{"formula": "Fe2CdTl3F9", "sg": "C2, monoclinic", "xc": "r²SCAN+U", "energy above the hull (EAH) [meV per atom]": 0.0, "density [g/cm^3]": 7.24, "formation energy with SOC [eV/atom]": -2.263}
{"formula": "Ga5IrRu4", "sg": "P4/mmm, tetragonal", "xc": "r²SCAN", "nearest-neighbour bond length d(Ru–Ga) [Å]": 2.57, "nearest-neighbour bond length d(Ir–Ga) [Å]": 2.63}
{"formula": "Ni13Cr2", "sg": "P-1, triclinic", "xc": "r²SCAN", "ΔE_f [eV/atom]": 0.04}
{"formula": "GaInAu2", "sg": "C2/m, monoclinic", "xc": "r²SCAN", "DOS at the Fermi level [per eV per atom]": 0.32}
{"formula": "Al4IrY", "sg": "Pmma, orthorhombic", "xc": "r²SCAN", "density of states at the Fermi level with spin-orbit coupling [per eV per atom]": 0.25, "atomisation energy per atom including spin-orbit effects [eV/atom]": 4.87}
{"formula": "UNa3Ge2Te6", "sg": "C2/m, monoclinic", "xc": "r²SCAN+rVV10", "ΔE_f [eV/atom]": -0.70}
{"formula": "RaYbAgS3", "sg": "C2/m", "xc": "r²SCAN", "magnetic moment [μ_B/atom]": 0.16}
{"formula": "LaSe2", "sg": "Pma2", "xc": "HSE", "calculated E_gap [eV]": 0.53, "experiment": "LaSe2 (P21/c): band gap 1.06 eV (film, optical transmission)"}